Calculated properties

## Mn₂SrSb₂ (space group P-3m1, no. 164), tin at the antimony position (SnSb), substituted fraction x = 1/12
PBEsol results
remark: doubtful
total spin moment m_s of the cell: 0.111 μB
maximum atom-resolved spin moment: 3.797 μB

## NbScO₄ (space group C2/m, no. 12), (110) facet, d_slab = 3.7 Å
HISS+SOC results
ionisation energy: 8.74 eV

## WC-type MoN (space group P-6m2)
PBEsol results
mean atomic volume: 9.9 A^3/atom
experiment: MoN (P63mc): volume = 10.01 Å³/atom (diffraction)

## Mo₃TaS₇Se (space group P3m1, no. 156), arsenic at the selenium position (AsSe), substituted fraction x = 1/4
r2SCAN+D3(BJ)+SOC results
average DOS within approximately ±0.4 eV of the Fermi level: 0.285 states/eV per atom

## CsMgKTe2 (space group C2/m)
PBEsol results
bulk modulus K: 13 GPa

## In2GaP2Sb (space group Imm2), (010) surface, 18.8 Å film
HSE06 results
average distance from each atom to its closest neighbor: 2.477 angstrom
film thickness t from the outermost nuclear positions: 17.01 angstrom
shortest interatomic distance: 2.371 angstrom

## Al₄Ag₅ (space group I4/mmm, no. 139)
PET-OMat-S (machine-learned potential) results
bulk modulus K: 89 GPa

## NiLa₂GeO₆ (space group C2/m, no. 12), indium at the germanium position (InGe), substituted fraction x = 1/4
r2SCAN results
remark: not the ground state
calculated largest gap near E_F: 1.155 eV
calculated electronic gap between occupied and empty levels: 0.000 eV